First-principles data

According to Boltzmann equation in r²SCAN, MgSb2O6 (P42/mnm) has a coherence fraction κC/(κP + κC) at 300 K from r2SCAN BTE calculations of 1.02 %, a max/min LTC anisotropy at 300 K (DFT-r2SCAN + BTE) of 1.20, a lowest directional κL at 300 K (r2SCAN) of 27.6 W m-1 K-1, a mean ratio of phonon line width to phonon frequency at 300 K (DFT-BTE, r2SCAN) of 0.71 % and an orientation-averaged phonon thermal conductivity at 300 K from r²SCAN Boltzmann transport calculations of 29.43 W m-1 K-1. According to Boltzmann equation in r²SCAN+D4, HfSeS (P3m1) has a coherence fraction κC/(κP + κC) at 300 K from r2SCAN BTE calculations of 0.52 %, an orientation-averaged phonon thermal conductivity at 300 K from r²SCAN Boltzmann transport calculations of 10.18 W m-1 K-1, a mean phonon Γ/ω (r2SCAN+vdW, 300 K) of 3.2 %, a 300 K lattice thermal conductivity (LTC) in the lowest-κ direction from r2SCAN Boltzmann transport calculations of 1.70 W m-1 K-1 and a maximum-to-minimum directional phonon thermal conductivity ratio at 300 K from vdW-corrected r²SCAN of 8.5. At the Boltzmann equation in r²SCAN level, MgZrB2O6 (R-3) shows a coherence fraction κC/(κP + κC) at 300 K from r2SCAN BTE calculations of 3.16 %, a lattice thermal conductivity anisotropy κ_max/κ_min at 300 K (r2SCAN) of 1.28, a lowest directional κL at 300 K (r2SCAN) of 7.77 W m-1 K-1, a mean phonon Γ/ω (r2SCAN, 300 K) of 1.2 % and an orientation-averaged phonon thermal conductivity at 300 K from r²SCAN Boltzmann transport calculations of 9.21 W m-1 K-1. At the Boltzmann equation in r²SCAN level, chalcopyrite ZnSiAs2 (I-42d) shows a coherence fraction κC/(κP + κC) at 300 K from r2SCAN BTE calculations of 1.00 %, a max/min LTC anisotropy at 300 K (DFT-r2SCAN + BTE) of 1.08, a 300 K lattice thermal conductivity (LTC) in the lowest-κ direction from r2SCAN Boltzmann transport calculations of 20.80 W m-1 K-1, a mean ratio of phonon line width to phonon frequency at 300 K (DFT-BTE, r2SCAN) of 0.50 % and a κl,avg at T = 300 K (r²SCAN) of 22.0 W m-1 K-1. Measurements on it find a thermal conductivity of 0.14 W/(cm K) (300 K). At the Boltzmann equation in r²SCAN level, double perovskite ScBa2SbO6 shows a coherence fraction κC/(κP + κC) at 300 K from r2SCAN BTE calculations of 3.31 %, a max/min LTC anisotropy at 300 K (DFT-r2SCAN + BTE) of 1.00, a 300 K lattice thermal conductivity (LTC) in the lowest-κ direction from r2SCAN Boltzmann transport calculations of 8.98 W m-1 K-1, a mean phonon Γ/ω (r2SCAN, 300 K) of 1.5 % and an orientation-averaged phonon thermal conductivity at 300 K from r²SCAN Boltzmann transport calculations of 8.98 W m-1 K-1. At the Boltzmann equation in r²SCAN level, β-Er2Si2O7 shows a coherence fraction κC/(κP + κC) at 300 K from r2SCAN BTE calculations of 2.77 %, a max/min LTC anisotropy at 300 K (DFT-r2SCAN + BTE) of 1.68, a lowest directional κL at 300 K (r2SCAN) of 6.54 W m-1 K-1, a mean ratio of phonon line width to phonon frequency at 300 K (DFT-BTE, r2SCAN) of 1.70 % and an orientation-averaged phonon thermal conductivity at 300 K from r²SCAN Boltzmann transport calculations of 8.63 W m-1 K-1. Experimentally, it has a thermal conductivity of 4.6 W/(m K) (polycrystal, 295 K, steady-state thermoreflectance). According to Boltzmann equation in r²SCAN, Gd2Si2O7 (P21/c) has a coherence fraction κC/(κP + κC) at 300 K from r2SCAN BTE calculations of 14.91 % and a mean phonon Γ/ω (r2SCAN, 300 K) of 1.8 %. At the Boltzmann equation in r²SCAN level, CaAs2O6 (P-31m) shows a coherence fraction κC/(κP + κC) at 300 K from r2SCAN BTE calculations of 1.91 %, a max/min LTC anisotropy at 300 K (DFT-r2SCAN + BTE) of 2.79, a 300 K lattice thermal conductivity (LTC) in the lowest-κ direction from r2SCAN Boltzmann transport calculations of 7.81 W m-1 K-1, a mean ratio of phonon line width to phonon frequency at 300 K (DFT-BTE, r2SCAN) of 0.85 % and a κl,avg at T = 300 K (r²SCAN) of 17.11 W m-1 K-1. According to Boltzmann equation in r²SCAN, Al2Se3 (Cc) has a coherence fraction κC/(κP + κC) at 300 K from r2SCAN BTE calculations of 1.58 %, a max/min LTC anisotropy at 300 K (DFT-r2SCAN + BTE) of 1.66, a 300 K lattice thermal conductivity (LTC) in the lowest-κ direction from r2SCAN Boltzmann transport calculations of 4.23 W m-1 K-1, a mean ratio of phonon line width to phonon frequency at 300 K (DFT-BTE, r2SCAN) of 0.95 % and an orientation-averaged phonon thermal conductivity at 300 K from r²SCAN Boltzmann transport calculations of 5.25 W m-1 K-1. According to Boltzmann equation in r²SCAN, MgZnO2 (P3m1) has a coherence fraction κC/(κP + κC) at 300 K from r2SCAN BTE calculations of 0.00 %, a max/min LTC anisotropy at 300 K (DFT-r2SCAN + BTE) of 1.42, a 300 K lattice thermal conductivity (LTC) in the lowest-κ direction from r2SCAN Boltzmann transport calculations of 36.14 W m-1 K-1, a mean ratio of phonon line width to phonon frequency at 300 K (DFT-BTE, r2SCAN) of 0.90 % and a κl,avg at T = 300 K (r²SCAN) of 46.3 W m-1 K-1. At the Boltzmann equation in r²SCAN level, Ga2SiS (I-42d) shows a coherence fraction κC/(κP + κC) at 300 K from r2SCAN BTE calculations of 1.38 %, a max/min LTC anisotropy at 300 K (DFT-r2SCAN + BTE) of 1.05, a 300 K lattice thermal conductivity (LTC) in the lowest-κ direction from r2SCAN Boltzmann transport calculations of 12.91 W m-1 K-1, a mean ratio of phonon line width to phonon frequency at 300 K (DFT-BTE, r2SCAN) of 1.45 % and an orientation-averaged phonon thermal conductivity at 300 K from r²SCAN Boltzmann transport calculations of 13.11 W m-1 K-1. According to Boltzmann equation in r²SCAN, kesterite SnZnCu2Se4 has a coherence fraction κC/(κP + κC) at 300 K from r2SCAN BTE calculations of 1.88 % and a mean phonon Γ/ω (r2SCAN, 300 K) of 2.6 %. At the Boltzmann equation in r²SCAN level, Ca3SiN3 (R-3) shows a coherence fraction κC/(κP + κC) at 300 K from r2SCAN BTE calculations of 4.57 %, a max/min LTC anisotropy at 300 K (DFT-r2SCAN + BTE) of 1.11, a 300 K lattice thermal conductivity (LTC) in the lowest-κ direction from r2SCAN Boltzmann transport calculations of 7.31 W m-1 K-1, a mean ratio of phonon line width to phonon frequency at 300 K (DFT-BTE, r2SCAN) of 1.45 % and a κl,avg at T = 300 K (r²SCAN) of 7.84 W m-1 K-1. According to Boltzmann equation in r²SCAN, NbMgSmCaO6 (Pc) has a coherence fraction κC/(κP + κC) at 300 K from r2SCAN BTE calculations of 14.43 %, a max/min LTC anisotropy at 300 K (DFT-r2SCAN + BTE) of 1.19, a 300 K lattice thermal conductivity (LTC) in the lowest-κ direction from r2SCAN Boltzmann transport calculations of 3.07 W m-1 K-1, a mean ratio of phonon line width to phonon frequency at 300 K (DFT-BTE, r2SCAN) of 2.45 % and a κl,avg at T = 300 K (r²SCAN) of 3.4 W m-1 K-1. At the Boltzmann equation in r²SCAN level, SnGa2Te (I-42d) shows a coherence fraction κC/(κP + κC) at 300 K from r2SCAN BTE calculations of 1.45 %, a max/min LTC anisotropy at 300 K (DFT-r2SCAN + BTE) of 1.12, a 300 K lattice thermal conductivity (LTC) in the lowest-κ direction from r2SCAN Boltzmann transport calculations of 8.24 W m-1 K-1, a mean ratio of phonon line width to phonon frequency at 300 K (DFT-BTE, r2SCAN) of 1.13 % and an orientation-averaged phonon thermal conductivity at 300 K from r²SCAN Boltzmann transport calculations of 8.90 W m-1 K-1. At the Boltzmann equation in r²SCAN level, wurtzite ZnO (P63mc) shows a coherence fraction κC/(κP + κC) at 300 K from r2SCAN BTE calculations of 0.20 %, a max/min LTC anisotropy at 300 K (DFT-r2SCAN + BTE) of 1.14, a 300 K lattice thermal conductivity (LTC) in the lowest-κ direction from r2SCAN Boltzmann transport calculations of 46.45 W m-1 K-1, a mean ratio of phonon line width to phonon frequency at 300 K (DFT-BTE, r2SCAN) of 0.77 % and a κl,avg at T = 300 K (r²SCAN) of 48.6 W m-1 K-1. When it is measured, the thermal conductivity is 54 W/(m K) (hexagonal, 300 K, mean over crystal axes). At the Boltzmann equation in r²SCAN level, BaNaSbS3 (P2_1/c) shows a coherence fraction κC/(κP + κC) at 300 K from r2SCAN BTE calculations of 14.87 %, a max/min LTC anisotropy at 300 K (DFT-r2SCAN + BTE) of 1.28, a 300 K lattice thermal conductivity (LTC) in the lowest-κ direction from r2SCAN Boltzmann transport calculations of 0.91 W m-1 K-1, a mean ratio of phonon line width to phonon frequency at 300 K (DFT-BTE, r2SCAN) of 4.24 % and a κl,avg at T = 300 K (r²SCAN) of 1.01 W m-1 K-1. According to Boltzmann equation in r²SCAN, monoclinic Li2CO3 has a coherence fraction κC/(κP + κC) at 300 K from r2SCAN BTE calculations of 6.81 %, a max/min LTC anisotropy at 300 K (DFT-r2SCAN + BTE) of 2.05, a lowest directional κL at 300 K (r2SCAN) of 4.13 W m-1 K-1, a mean ratio of phonon line width to phonon frequency at 300 K (DFT-BTE, r2SCAN) of 3.58 % and an orientation-averaged phonon thermal conductivity at 300 K from r²SCAN Boltzmann transport calculations of 6.44 W m-1 K-1. Experiment gives it a thermal conductivity of 1.463 W/(m K) (solid). According to Boltzmann equation in r²SCAN, GaMg2CuSe4 (I-42m) has a coherence fraction κC/(κP + κC) at 300 K from r2SCAN BTE calculations of 2.08 %, a max/min LTC anisotropy at 300 K (DFT-r2SCAN + BTE) of 1.08, a lowest directional κL at 300 K (r2SCAN) of 5.46 W m-1 K-1, a mean ratio of phonon line width to phonon frequency at 300 K (DFT-BTE, r2SCAN) of 1.63 % and an orientation-averaged phonon thermal conductivity at 300 K from r²SCAN Boltzmann transport calculations of 5.74 W m-1 K-1. According to Boltzmann equation in r²SCAN, InZnAgTe3 (Cm) has a coherence fraction κC/(κP + κC) at 300 K from r2SCAN BTE calculations of 2.40 %, a lattice thermal conductivity anisotropy κ_max/κ_min at 300 K (r2SCAN) of 1.24, a lowest directional κL at 300 K (r2SCAN) of 2.31 W m-1 K-1, a mean phonon Γ/ω (r2SCAN, 300 K) of 2.7 % and an orientation-averaged phonon thermal conductivity at 300 K from r²SCAN Boltzmann transport calculations of 2.57 W m-1 K-1. At the Boltzmann equation in r²SCAN level, MoMg3O6 (R3) shows a coherence fraction κC/(κP + κC) at 300 K from r2SCAN BTE calculations of 6.99 %, a max/min LTC anisotropy at 300 K (DFT-r2SCAN + BTE) of 1.10, a 300 K lattice thermal conductivity (LTC) in the lowest-κ direction from r2SCAN Boltzmann transport calculations of 6.15 W m-1 K-1, a mean phonon Γ/ω (r2SCAN, 300 K) of 2.0 % and a κl,avg at T = 300 K (r²SCAN) of 6.55 W m-1 K-1. According to Boltzmann equation in r²SCAN, SnSrTeO6 (P312) has a coherence fraction κC/(κP + κC) at 300 K from r2SCAN BTE calculations of 1.59 %, a max/min LTC anisotropy at 300 K (DFT-r2SCAN + BTE) of 2.29, a 300 K lattice thermal conductivity (LTC) in the lowest-κ direction from r2SCAN Boltzmann transport calculations of 4.34 W m-1 K-1, a mean ratio of phonon line width to phonon frequency at 300 K (DFT-BTE, r2SCAN) of 1.05 % and a κl,avg at T = 300 K (r²SCAN) of 8.08 W m-1 K-1. According to Boltzmann equation in r²SCAN, TiSrTeO6 (P312) has a coherence fraction κC/(κP + κC) at 300 K from r2SCAN BTE calculations of 3.10 %, a max/min LTC anisotropy at 300 K (DFT-r2SCAN + BTE) of 1.71, a 300 K lattice thermal conductivity (LTC) in the lowest-κ direction from r2SCAN Boltzmann transport calculations of 4.02 W m-1 K-1, a mean ratio of phonon line width to phonon frequency at 300 K (DFT-BTE, r2SCAN) of 1.77 %, an orientation-averaged phonon thermal conductivity at 300 K from r²SCAN Boltzmann transport calculations of 5.93 W m-1 K-1 and an average lattice thermal conductivity at 300 K for a grain size of 20 nm (r2SCAN) of 2.7 W m-1 K-1. At the Boltzmann equation in r²SCAN level, WHf3N6 (Cmc2_1) shows a coherence fraction κC/(κP + κC) at 300 K from r2SCAN BTE calculations of 6.00 %, a max/min LTC anisotropy at 300 K (DFT-r2SCAN + BTE) of 1.74, a 300 K lattice thermal conductivity (LTC) in the lowest-κ direction from r2SCAN Boltzmann transport calculations of 4.14 W m-1 K-1, a mean ratio of phonon line width to phonon frequency at 300 K (DFT-BTE, r2SCAN) of 1.60 % and a κl,avg at T = 300 K (r²SCAN) of 5.94 W m-1 K-1. According to Boltzmann equation in r²SCAN+rVV10, AlKTe2 (I4/mcm) has a coherence fraction κC/(κP + κC) at 300 K from r2SCAN BTE calculations of 2.69 %, a max/min LTC anisotropy at 300 K (DFT-r2SCAN + BTE) of 3.93, a 300 K lattice thermal conductivity (LTC) in the lowest-κ direction from r2SCAN Boltzmann transport calculations of 1.21 W m-1 K-1, a mean ratio of phonon line width to phonon frequency at 300 K (DFT-BTE, r2SCAN) of 1.55 % and an average lattice thermal conductivity at 300 K (r2SCAN+rVV10) of 2.4 W m-1 K-1. According to Boltzmann equation in r²SCAN+rVV10, AlCdSbS (R3m) has a coherence fraction κC/(κP + κC) at 300 K from r2SCAN BTE calculations of 0.58 %, a max/min LTC anisotropy at 300 K (DFT-r2SCAN + BTE) of 1.20, a 300 K lattice thermal conductivity (LTC) in the lowest-κ direction from r2SCAN Boltzmann transport calculations of 8.82 W m-1 K-1, a mean ratio of phonon line width to phonon frequency at 300 K (DFT-BTE, r2SCAN) of 1.13 % and an orientation-averaged phonon thermal conductivity at 300 K from r²SCAN Boltzmann transport calculations of 9.98 W m-1 K-1. At the Boltzmann equation in r²SCAN+rVV10 level, chalcopyrite MgSnAs2 (I-42d) shows a coherence fraction κC/(κP + κC) at 300 K from r2SCAN BTE calculations of 0.93 %, a max/min LTC anisotropy at 300 K (DFT-r2SCAN + BTE) of 1.04, a 300 K lattice thermal conductivity (LTC) in the lowest-κ direction from r2SCAN Boltzmann transport calculations of 12.90 W m-1 K-1, a mean ratio of phonon line width to phonon frequency at 300 K (DFT-BTE, r2SCAN) of 0.77 % and an average lattice thermal conductivity at 300 K (r2SCAN+rVV10) of 13.1 W m-1 K-1. According to Boltzmann equation in r²SCAN, AgZn2GaSe4 (I-42m) has a coherence fraction κC/(κP + κC) at 300 K from r2SCAN BTE calculations of 4.00 %, a max/min LTC anisotropy at 300 K (DFT-r2SCAN + BTE) of 1.03, a 300 K lattice thermal conductivity (LTC) in the lowest-κ direction from r2SCAN Boltzmann transport calculations of 3.05 W m-1 K-1, a mean ratio of phonon line width to phonon frequency at 300 K (DFT-BTE, r2SCAN) of 2.10 % and a κl,avg at T = 300 K (r²SCAN) of 3.11 W m-1 K-1. At the Boltzmann equation in r²SCAN level, AlAgTeS (Cc) shows a coherence fraction κC/(κP + κC) at 300 K from r2SCAN BTE calculations of 7.26 %, a max/min LTC anisotropy at 300 K (DFT-r2SCAN + BTE) of 1.42, a 300 K lattice thermal conductivity (LTC) in the lowest-κ direction from r2SCAN Boltzmann transport calculations of 0.97 W m-1 K-1, a mean ratio of phonon line width to phonon frequency at 300 K (DFT-BTE, r2SCAN) of 3.67 % and a κl,avg at T = 300 K (r²SCAN) of 1.15 W m-1 K-1. At the Boltzmann equation in r²SCAN+rVV10 level, ZnMgS2 (P-4m2) shows a coherence fraction κC/(κP + κC) at 300 K from r2SCAN BTE calculations of 0.54 %, a max/min LTC anisotropy at 300 K (DFT-r2SCAN + BTE) of 1.24, a lowest directional κL at 300 K (r2SCAN+vdW) of 15.45 W m-1 K-1, a mean ratio of phonon line width to phonon frequency at 300 K (DFT-BTE, r2SCAN) of 1.01 % and an orientation-averaged phonon thermal conductivity at 300 K from r²SCAN Boltzmann transport calculations of 17.94 W m-1 K-1. At the Boltzmann equation in r²SCAN level, AgDyTe2 (P-42_1m) shows a coherence fraction κC/(κP + κC) at 300 K from r2SCAN BTE calculations of 16.00 %, a max/min LTC anisotropy at 300 K (DFT-r2SCAN + BTE) of 1.01, a 300 K lattice thermal conductivity (LTC) in the lowest-κ direction from r2SCAN Boltzmann transport calculations of 1.01 W m-1 K-1, a mean phonon Γ/ω (r2SCAN, 300 K) of 6.1 % and an orientation-averaged phonon thermal conductivity at 300 K from r²SCAN Boltzmann transport calculations of 1.01 W m-1 K-1. According to Boltzmann equation in r²SCAN, zinc-blende GaP (F-43m) has a coherence fraction κC/(κP + κC) at 300 K from r2SCAN BTE calculations of 0.40 %, a max/min LTC anisotropy at 300 K (DFT-r2SCAN + BTE) of 1.00, a 300 K lattice thermal conductivity (LTC) in the lowest-κ direction from r2SCAN Boltzmann transport calculations of 102.25 W m-1 K-1, a mean ratio of phonon line width to phonon frequency at 300 K (DFT-BTE, r2SCAN) of 0.59 %, an orientation-averaged phonon thermal conductivity at 300 K from r²SCAN Boltzmann transport calculations of 102.25 W m-1 K-1 and an average lattice thermal conductivity at 300 K for a grain size of 20 nm (r2SCAN) of 8.08 W m-1 K-1. Measurements on it find a thermal conductivity of 75.2 W/(m K) (300 K).